Calculated properties

## rhombohedral LaLiSTe (No. 166)
DFT (LDA) results
mean atomic volume: 26 A^3/atom

## monoclinic platinum silicide PtSi (No. 12)
DFT (PBEsol) results
mean atomic volume: 16 A^3/atom
expt.: PtSi (Pnma): volume 14.79 Å³/atom (diffraction)

## Cu2InGaTe4 (I-4)
PET-OMAD-S+D3(BJ) (machine-learned potential) results
mean atomic volume: 27 A^3/atom

## tetragonal Ba2V2Se2OF2 (No. 139)
hybrid DFT (HSE06) results
remark: not the ground state
mean atomic volume: 19 A^3/atom

## NaSr2LaSe4 (P2/m)
r²SCAN+SOC results
mean atomic volume: 30 A^3/atom

## monoclinic lithium niobium oxide Li5NbO5 (No. 12)
r²SCAN+D3(BJ)-ATM results
mean atomic volume: 10 A^3/atom

## monoclinic Sr2GeO4 (No. 11)
DFT (PBEsol) results
mean atomic volume: 16 A^3/atom

## orthorhombic Ti-Cr-Ru-Ir compound TiCrRu5Ir (No. 38), at 16 GPa
PET-OMat-S (machine-learned potential) results
mean atomic volume: 13 A^3/atom

## SnSi3 (P-6m2)
DFT (PBEsol) results
mean atomic volume: 23 A^3/atom

## tetragonal Ag2CuSbS4 (No. 82)
hybrid DFT (HSE06) results
mean atomic volume: 23 A^3/atom

## SrSbO2Cl (Cmcm)
r²SCAN+D3(BJ)-ATM results
mean atomic volume: 19 A^3/atom

## PtAl3 (Cmcm)
rMS-RPBEl results
mean atomic volume: 15 A^3/atom

## orthorhombic Ir-Cu-Al compound IrCu3Al2 (No. 65)
DFT (r2SCAN) results
mean atomic volume: 13 A^3/atom

## rhombohedral magnesium lutetium iridium oxide MgLu2IrO6 (No. 148)
DFT (r2SCAN) results
mean atomic volume: 12 A^3/atom

## trigonal Na6OTe2 (No. 164)
SCAN+rVV10 results
mean atomic volume: 23 A^3/atom

## tetragonal GaAl4N2P3 (No. 119), +1.6% biaxial strain in the (001) plane
DFT (LDA) results
mean atomic volume: 16 A^3/atom